| Formula | Space group | Case | lab value | Method | Remark | Volume [Å³ per atom] |
|---|---|---|---|---|---|---|
| rock-salt CoO | Fm-3m | +1.6% biaxial strain in the (110) plane | unstrained CoO (Fm-3m): volume 9.68 Å³/atom (diffraction) | PET-OMat-S (machine-learned potential) | not the ground state | 10.0 |
| RbZnInCl6 | P312 | - | - | DFT-r2SCAN | - | 29.6 |
| C4H8I4Sn | P-421c | at 6 GPa | C4H8I4Sn (P-421c) at ambient pressure: volume 19.25 Å³/atom (298 K, diffraction) | HSE06+D3(BJ) | - | 14.3 |
| Be8HfZr3 | Fmmm | - | - | DFT-PBEsol | - | 13.2 |
| Al3Te2Se2 | C2/m | +0.75% biaxial strain in the (100) plane | - | DFT-PBEsol | - | 23.2 |
| K$_{2}$SeCl$_{2}$Br$_{4}$ | I4/m | - | - | TM | - | 28.9 |
| CH6N4O4 | P21/c | at 4 GPa | CH6N4O4 (P21/c) at ambient pressure: volume 9.09 Å³/atom (296 K, diffraction) | PET-MAD-S 1.6+D3(BJ) (machine-learned potential) | - | 7.5 |
| Nb$_{6}$AgAu$_{3}$ | Amm2 | - | - | DFT-PBEsol | - | 17.2 |
| ScGa$_{3}$Al$_{3}$N$_{7}$ | Cm | - | - | MACE-MPA-0 (machine-learned potential) | - | 11.6 |
| Ga$_{2}$In$_{2}$As$_{3}$Sb | P3m1 | - | - | DFT-PBEsol | - | 26.9 |
| thiogallate-type CdAl$_{2}$Se$_{4}$ | - | - | volume 25.20 Å³/atom (diffraction) | DFT-r2SCAN | - | 26.0 |
| Ta$_{2}$MnNi | P4/mmm | - | - | DFT-r2SCAN | - | 14.2 |
| TiSi2O6 | C2 | - | - | DFT-PBEsol | - | 14.6 |
| ZrPtS$_{4}$ | P2/m | -1% uniaxial strain parallel to [001] | - | r2SCAN+D3(BJ) | - | 20.5 |
| Pt8Al | I4/mmm | -3% uniaxial strain along [001] | - | DFT (LDA) | - | 14.6 |
| SbAs | Pmma | Pmma order with 67% unlike pairs | SbAs (R-3m): volume 25.35 Å³/atom (diffraction) | rev-vdW-DF2 | - | 26.4 |